Q: What does GGA-PBEsol give for the (11-20) surface of MgZnSe2 in P3m1 (6.1 Å film)?
A: The EA is 3.5 eV.

Q: What does r²SCAN give for C2 Si1 Ti1 (112̄0) in P3m1, trigonal (d_slab = 4.8 Å)?
A: The EA is 4.1 eV.

Task: estimate the HSE06@PBE result for a (112̄0) thin film of C1 F1 O3 Rb1 Sr1 (around 8 angstroms thick, outermost oxygen swapped out for selenium).
Answer: EA 2.0 eV

Task: estimate the GGA-PBEsol result for the (010) facet of Mg₂SiO₄ (dimagnesium silicate) in Pbam, orthorhombic (d_slab = 8.8 Å).
Answer: EA 2.3 eV

Task: estimate the HSE06@PBE result for the (001) facet of YNbO₄ (yttrium orthoniobate) in P2/c, monoclinic (d_slab = 8.0 Å).
Answer: EA 2.9 eV

Task: estimate the DFT-LDA result for a (110) thin film of SnO₂ (tin(IV) oxide) (around 7 angstroms thick, outermost tin swapped out for zirconium).
Answer: EA 4.1 eV

Q: What does PBEsol+D3(BJ) give for a 2D sheet of SbBr₃ (antimony(III) bromide) in C2/m, monoclinic (1L nanosheet)?
A: The EA is 4.3 eV.

In experiments on CaSe (Fm-3m), the electron affinity is 2.32 eV (temperature dependence of conductivity and thermionic emission).
Q: What does r²SCAN give for B1 calcium monoselenide (110) (d_slab = 12.5 Å)?
A: The EA is 2.3 eV.

Task: estimate the HSE result for a neutral magnesium antisite on the iodine site in a sheet of MgI₂ (magnesium diiodide) (supercell of 36 atoms).
Answer: EA 2.8 eV

Task: estimate the PBE+D3(BJ) result for a 2D sheet of ordered WS₁.₂Se₀.₈ in Cm, monoclinic (thickness of 2 layers) (remark: doubtful).
Answer: EA 3.8 eV

Task: estimate the r²SCAN result for Ga2 In1 Sb3 (010) in Cm, monoclinic (d_slab = 20.2 Å).
Answer: EA 4.0 eV

Q: What does HSE give for As1 Br1 Zn2 (112̄0) in R3m, rhombohedral (d_slab = 10.1 Å)?
A: The EA is 3.7 eV.